Computed values

[DFT (PBE)] 4H-SiC (#186), +1.5% (0001) biaxial strain: theoretical direct gap E_g,dir = 3.340 eV; vs lab value: unstrained SiC (cubic, F-43m): smallest direct gap 6.0 eV (300 K)
[DFT (PBE)] YAgOSe (#160), pressure: 12 GPa: theoretical direct gap E_g,dir = 1.099 eV
[HSE06@PBE] TaO2H (#123), at the lattice parameters of TaO2F: theoretical direct gap E_g,dir = 2.931 eV
[HSE06@PBE] WSSe (R3m): theoretical direct gap E_g,dir = 2.396 eV; vs lab value: WSSe (alloy, P63/mmc): optical gap 1.77 eV (1 layer, micro-photoluminescence peak)
[PBE0@PBE] CdF2 (#136): theoretical direct gap E_g,dir = 5.653 eV; vs lab value: CdF2 (Fm-3m): smallest direct gap 8.4 eV
[DFT (PBE)] Ba2ZrSnO6 (#12), at the lattice parameters of Pb2ZrSnO6: theoretical direct gap E_g,dir = 3.693 eV; vs lab value: unstrained BaZr0.5Sn0.5O3 (alloy, Pm-3m): band gap 4.2 eV (UV-vis diffuse reflectance at room temperature)
[DFT (PBE)] SrCaSn2O6 (#225), pressure: 7.5 GPa: theoretical direct gap E_g,dir = 2.130 eV
[DFT (PBE)] rutile SnO2 (#136): theoretical direct gap E_g,dir = 0.784 eV; vs lab value: band gap 3.8 eV (rutile, powder, UV-vis-NIR diffuse reflectance)
[BLYP] ScTaPd2Sn2 (#160): theoretical direct gap E_g,dir = 1.040 eV
[PBE0@PBE] InGa2AlO6 (#146): theoretical direct gap E_g,dir = 4.807 eV
[LAK] Mg3SeTe2 (Imm2), +1.5% biaxial strain in the (010) plane: theoretical direct gap E_g,dir = 2.972 eV
[hybrid DFT (HSE06)] In3P2As (#44), +4.5% [100] uniaxial strain, lateral dimensions fixed: theoretical direct gap E_g,dir = 0.490 eV
[DFT (PBEsol)] Pb2HfTiO6 (#123): theoretical direct gap E_g,dir = 1.660 eV
[hybrid DFT (HSE06)] InAlO3 (#12): theoretical direct gap E_g,dir = 3.859 eV
[PBE+D3(BJ)] InGaAl2N4 (#8), +0.8% (001) biaxial strain: theoretical direct gap E_g,dir = 1.823 eV
[hybrid DFT (HSE06)] Hg4S3Se (P3m1): theoretical direct gap E_g,dir = 0.163 eV
[hybrid DFT (HSE06)] Sn2Ge3Se3Te2 (#160), uniaxially strained by +1.2% along [010] (remark: doubtful: the step to a band edge, which was taken from another method's bands, may not hold here): theoretical direct gap E_g,dir = 0.247 eV
[HSE06@PBE] Ga6AsN5 (#157), +2.4% (0001) biaxial strain: theoretical direct gap E_g,dir = 1.853 eV
[RPBE] MgZnO2 (#156): theoretical direct gap E_g,dir = 1.758 eV; vs lab value: MgZnO2 (alloy, P63mc): band gap 4.5 eV (film)
[PBE0] AlN (#216), uniaxially strained by +2.4% along [111]: theoretical direct gap E_g,dir = 6.169 eV; vs lab value: AlN (F-43m): smallest direct gap 5.93 eV (film, spectroscopic ellipsometry)
[HSE06@PBE] Ag2CO3 (#2), at the lattice parameters of Na2CO3: theoretical direct gap E_g,dir = 2.687 eV
[GW (G0W0@PBE)] Ba2SnTiO6 (#99), sheared by +4.5% between the [001] and [100] axes: theoretical direct gap E_g,dir = 4.688 eV
[GLLB-SC] rock salt PbTe (#225), +2% [001] uniaxial strain, lateral dimensions fixed: theoretical direct gap E_g,dir = 1.613 eV; vs lab value: unstrained PbTe (rocksalt, Fm-3m): smallest direct gap 0.32 eV (300 K)
[DFT (PBE)] Ru2GeSi (#4) (remark: doubtful: the gap is so narrow that the bands may be crossed or inverted): theoretical direct gap E_g,dir = 0.259 eV; vs lab value: RuSi0.5Ge0.5 (alloy, P213): band gap 0.2 eV (electrical transport)